Simulation summary

1. SrCa<sub>3</sub>Ag<sub>6</sub>In<sub>2</sub> (#160): r2SCAN volume 23.5 Å³/atom
2. TiRhCu<sub>2</sub> (#139): MACE-MPA-0 (machine-learned potential) elastic constant C44 116.8 GPa, Poisson's ratio (Hill average) 0.335, longitudinal speed of sound in a polycrystal 5.729 km/s, transverse speed of sound in a polycrystal 2.852 km/s, elastic Debye temperature 401.1 K
3. PdAu<sub>2</sub>In (#123): PET-OMat-S (machine-learned potential) shear modulus (Hill average) 25.86 GPa, Young's modulus (Hill average) 72.49 GPa, elastic constant C11 147.0 GPa, elastic constant C12 113.2 GPa, elastic constant C13 109.7 GPa, elastic constant C33 147.4 GPa
4. platinum disulfide (PtS<sub>2</sub>) (#12): r2SCAN+D3(BJ) volume 19.1 Å³/atom [experiment: PtS2 (P-3m1): volume = 18.26 Å³/atom (diffraction)]
5. anatase TiO2 (I41/amd), +1.6% biaxial strain in the (001) plane, other dimensions held: PBEsol mean distance to the nearest neighbour 1.959 Å, shortest distance from O to its first shell of neighbours 1.959 Å, longest distance from O to its first shell of neighbours 1.985 Å
6. Mo4Ir3Rh (I4/mmm): PBEsol longitudinal speed of sound in a polycrystal 6.180 km/s, transverse speed of sound in a polycrystal 3.523 km/s, elastic Debye temperature 478.4 K
7. GeS2 (I-42d), -1.5% biaxial strain in the (001) plane: r2SCAN calculated band gap 2.92 eV [experiment: unstrained GeS2 (amorphous): optical gap = 3.07 eV]
8. Ca<sub>2</sub>SSe (#123), +1.5% (001) biaxial strain, out-of-plane dimension fixed: LAK calculated smallest direct gap 2.985 eV
9. MgHfIr<sub>2</sub> (#225): r2SCAN density of states within about 0.2 eV of the Fermi level 0.065 states/eV per atom
10. SbInS<sub>3</sub> (#161): PET-OMat-S (machine-learned potential) volume 25.7 Å³/atom
11. Be<sub>5</sub>CdTe<sub>6</sub> (#157): r2SCAN electron effective mass 0.73 m_e
12. Lu<sub>6</sub>As<sub>2</sub>PSb<sub>3</sub> (#12), same cell size and shape as La<sub>6</sub>As<sub>2</sub>PSb<sub>3</sub>: PBEsol lowest optical phonon at the zone centre (negative if imaginary) 40.72 cm⁻¹
13. IrPd<sub>3</sub>Zn<sub>4</sub> (#123): r2SCAN+SOC density of states within about 0.2 eV of the Fermi level 0.253 states/eV per atom
14. Sr<sub>3</sub>Si<sub>5</sub> (#189): r2SCAN calculated band gap 0.00 eV
15. ZnGa<sub>2</sub>SnN<sub>4</sub> (#121): r2SCAN formation energy -0.35 eV/atom
16. TiV4AlC2 (P-6m2): r2SCAN+SOC formation energy -0.50 eV/atom
17. Ga<sub>5</sub>N<sub>2</sub>AsSb<sub>2</sub> (#160): HSE06 volume 20.1 Å³/atom
18. CaS3 (Aea2): DD-RSH-CAM calculated band gap 2.40 eV
19. VRuCoSi<sub>3</sub> (#160), under biaxial strain of +2% in the (0001) plane: HSE06 calculated band gap 0.00 eV
20. lead chloride (PbCl<sub>2</sub>) (#11), under biaxial strain of +0.5% in the (100) plane: SevenNet-l3i5 (machine-learned potential) energy relative to the unstrained cell 0.142 meV/atom, mean in-plane stress, positive in tension 0.147 GPa
21. Zn2Hg3STe4 (Cm): BLYP volume 34.2 Å³/atom
22. TiMo3C2N2 (P-3m1): MACE-MPA-0 (machine-learned potential) formation energy -0.30 eV/atom
23. Cs<sub>3</sub>KAg<sub>4</sub>O<sub>4</sub> (#1): PBEsol (remark: doubtful) hole mass (harmonic mean over directions) 0.809 m_e
24. Li<sub>2</sub>HgI<sub>4</sub> (#111): PBEsol volume 35.2 Å³/atom
25. CsNa<sub>2</sub>SbSe<sub>4</sub> (#121): LDA hole mass (harmonic mean over directions) 2.867 m_e
26. GeSi5 (P3m1), -2.25% biaxial strain in the (0001) plane: LDA (VWN) calculated band gap 0.23 eV
27. MgHgMo<sub>2</sub>N<sub>4</sub> (#164): HSE06 density of states within about 0.2 eV of the Fermi level 0.254 states/eV per atom
28. NbTa<sub>2</sub>W<sub>3</sub> (#38): HSE06 calculated band gap 0.00 eV
29. Zr<sub>2</sub>Co (#139), same cell size and shape as Ti<sub>2</sub>Co: N12 lowest optical phonon at the zone centre (negative if imaginary) 190.1 cm⁻¹
30. ZrMoSi<sub>6</sub> (#123): HISS volume 14.4 Å³/atom
31. MgMn<sub>2</sub>Hg<sub>2</sub>Te<sub>5</sub> (#44): r2SCAN+rVV10 (remark: not the ground state) hole mass (harmonic mean over directions) 0.231 m_e, largest spin moment on one atom 4.589 μB
32. Sr<sub>2</sub>FeO<sub>2</sub>F<sub>2</sub> (#139), -3.6% [110] uniaxial strain: PBEsol magnetic moment 0.39 μB/atom